Computed values

Calculations on chalcopyrite cadmium silicon arsenide with DD-RSH-CAM with spin-orbit coupling yield a theoretical energy gap of 1.7 eV. As measured, it has a band gap of 1.6 eV (chalcopyrite, 298 K).
Calculations on Be2CrO3 (space group P4_2/mmc) with r2SCAN+U yield a theoretical E_g^dir of 2.45 eV.
Calculations on YAuSi (space group P63/mmc) (compare: elements) with PBEsol yield an E_g (PBEsol) of 0.00 eV.
Calculations on RbAg2As (space group P4/nmm) with r2SCAN+rVV10 yield an E_f of -0.3 eV/atom.
With r2SCAN+rVV10, we obtain for Ti(SeO3)2 (space group P-3) an E_f of -1.6 eV/atom.
With r2SCAN+rVV10, we obtain for Ti3Fe2BeGe3 (space group Pmmn) a largest site-resolved magnetic moment of 2.53 μ_B, a saturation magnetisation μ_0M_s of 0.44 T, a spin polarization ratio at the Fermi energy (absolute value) of 5 % and an energetic preference for ferromagnetism over the lowest-lying alternative ordering of 10 meV per magnetic atom.
Calculations on LiMg4GaO6 (space group C2/m) with HSE06 yield a theoretical E_g^dir of 6.18 eV, a calculated density of 4.10 g/cm³ and an energy relative to competing phases of 19 meV/atom.
Calculations on PbTa(BF4)F6 (space group P1) with r2SCAN+rVV10 yield an energy relative to competing phases of 40 meV/atom.
With r²SCAN, we obtain for CuZrF6 (copper(II) hexafluorozirconate) (space group I4/m) (remark: the magnetic order is undecided) a largest site-resolved magnetic moment of 0.81 μ_B, a saturation magnetisation μ_0M_s of 0.00 T and an energetic preference for ferromagnetism over the lowest-lying alternative ordering of -1 meV per magnetic atom.
Calculations on NaVF3 (space group R-3c) with r2SCAN+U+rVV10 fit to orders, Monte Carlo yield a T_N from exchange constants fitted to spin-configuration energies of 26 K.
With r2SCAN+rVV10, we obtain for TiSnS3 (space group P-31m) an average volume per atom of 29 Å^3/atom.
Calculations on AgMnF4 (space group P-1) with r2SCAN+U yield a calculated density of 4.63 g/cm³ and an energy relative to competing phases of 31 meV/atom.
With PBE, we obtain for Li2BaGeSe4 (space group I-42m) (NM calculation) a theoretical energy gap of 1.3 eV. Measurements on Li2BaGeSe4 (I-42m) find a band gap of 2.4 eV (powder).
With PBE, we obtain for spinel Lu2MgS4 an average volume per atom of 24 Å^3/atom. Measurements on Lu2MgS4 (Fd-3m) find a volume of 23.44 Å³/atom (diffraction).
With r²SCAN, we obtain for LiTl3F6 (space group Fm-3m) an E_f of -2.2 eV/atom.
With r²SCAN, we obtain for PbMnO3 (lead manganite) (space group Pnma) a largest site-resolved magnetic moment of 2.40 μ_B, a saturation magnetisation μ_0M_s of 0.00 T and an energetic preference for ferromagnetism over the lowest-lying alternative ordering of -120 meV per magnetic atom.
Calculations on PN2H (phospham) (space group P2_12_12_1) with PBEsol yield an average volume per atom of 10 Å^3/atom.
With r2SCAN+U, we obtain for CaNiPd3O8 (space group R-3m) an average volume per atom of 13 Å^3/atom.
Calculations on Cd4Bi5 (space group R-3m) with r²SCAN yield a theoretical energy gap of 0.0 eV.
Calculations on CsLuSeBr2 (space group Pnma) with r2SCAN+rVV10 yield an E_f of -2.1 eV/atom.
Calculations on K2NaPuF8 (space group I4/mmm) with r²SCAN yield a B_0 of 41 GPa.
Calculations on TlLuSb2O8 (space group Imm2) with r2SCAN+rVV10 yield an E_f of -1.9 eV/atom.
Calculations on NaSbSe2 (space group Cc) with r2SCAN+rVV10 yield an E_f of -0.7 eV/atom.
Calculations on LuPtHg (space group P6_3/mmc) with r²SCAN yield an E_f of -0.8 eV/atom.